DFT results

At the r2SCAN level, ZrMoMn (Imma) shows a largest atomic moment of 2.75 μB, a magnetisation of 0.00 T, a size of the spin polarisation at Fermi level of 0.00 % and a lead of parallel spins over the best other order of -74 meV per magnetic atom.
At the r2SCAN level, MoSn₃Cu₈Se₄S₈ (Cm) (remark: the magnetic order is undecided) shows a largest atomic moment of 1.13 μB, a magnetisation of 0.05 T and a lead of parallel spins over the best other order of -8 meV per magnetic atom.
According to r2SCAN+rVV10, IrRuTi₂ (Fm3̄m) (remark: the magnetic order is undecided) has a largest atomic moment of 0.07 μB, a magnetisation of 0.02 T, a size of the spin polarisation at Fermi level of 16 % and a lead of parallel spins over the best other order of 0.1 meV per magnetic atom.
According to revTPSS, Ir₅Fe (C2/m) has a largest atomic moment of 2.60 μB, a magnetisation of 0.00 T and a size of the spin polarisation at Fermi level of 0.00 %.
According to r2SCAN, Fe₉Ta₂Tm (R3̄m) (remark: 4f moments left out) has a largest atomic moment of 2.66 μB, a magnetisation of 1.30 T, a size of the spin polarisation at Fermi level of 7 % and a lead of parallel spins over the best other order of 124 meV per magnetic atom.
According to r2SCAN+U, Mo₁₆PtMg₇O₃₂ (Fmm2) has a largest atomic moment of 1.72 μB and a magnetisation of 0.00 T.
At the r2SCAN level, Au₄Ti (I4/m) shows a largest atomic moment of 0.59 μB, a magnetisation of 0.00 T, a size of the spin polarisation at Fermi level of 0.00 % and a lead of parallel spins over the best other order of -16 meV per magnetic atom.
At the r2SCAN level, GdNi (Cmcm) shows a largest atomic moment of 7.16 μB, a magnetisation of 2.13 T, a size of the spin polarisation at Fermi level of 12 % and a lead of parallel spins over the best other order of 9 meV per magnetic atom. Measurements on GdNi (Cmcm) find a saturation moment per atom of 3.7 μB (bulk magnetization).
At the PBEsol level, Mn₅Si₃ (P6₃/mcm) (remark: the magnetic order is undecided) shows a largest atomic moment of 1.79 μB, a magnetisation of 0.00 T, a size of the spin polarisation at Fermi level of 0.00 % and a lead of parallel spins over the best other order of -12 meV per magnetic atom. In experiments on it, the ordered moment is 2.3 μB (for Mn, the largest of the sites' moments).
At the r2SCAN level, Al₂Mn₃B₂ (Cmmm) shows a largest atomic moment of 2.97 μB, a magnetisation of 0.00 T, a size of the spin polarisation at Fermi level of 0.00 % and a lead of parallel spins over the best other order of -45 meV per magnetic atom.
According to r2SCAN, Zn₅Fe₄ (I4/mmm) has a largest atomic moment of 2.80 μB, a magnetisation of 1.07 T, a size of the spin polarisation at Fermi level of 30 % and a lead of parallel spins over the best other order of 15 meV per magnetic atom.
At the r2SCAN level, FeMn₃La₂Si₄ (P4̄m2) shows a largest atomic moment of 3.61 μB, a magnetisation of 0.18 T, a size of the spin polarisation at Fermi level of 4 % and a lead of parallel spins over the best other order of -105 meV per magnetic atom.
According to r2SCAN, Pt₇MnSb₂ (I4/mmm) (remark: the magnetic order is undecided) has a largest atomic moment of 4.14 μB, a magnetisation of 0.29 T, a size of the spin polarisation at Fermi level of 11 % and a lead of parallel spins over the best other order of -5 meV per magnetic atom.
At the r2SCAN+U+rVV10 level, Mo₂NbO₆ (P4₂nm) shows a largest atomic moment of 1.66 μB and a magnetisation of 0.00 T.
At the r2SCAN+rVV10 level, VMnTe₃ (R3̄) shows a largest atomic moment of 4.12 μB, a magnetisation of 0.55 T, a size of the spin polarisation at Fermi level of 93 % and a lead of parallel spins over the best other order of 22 meV per magnetic atom.
According to r2SCAN, Cu16ZnFe7Sn8Se32 (I-42m) has a largest atomic moment of 3.29 μB, a magnetisation of 0.00 T and a lead of parallel spins over the best other order of -20 meV per magnetic atom.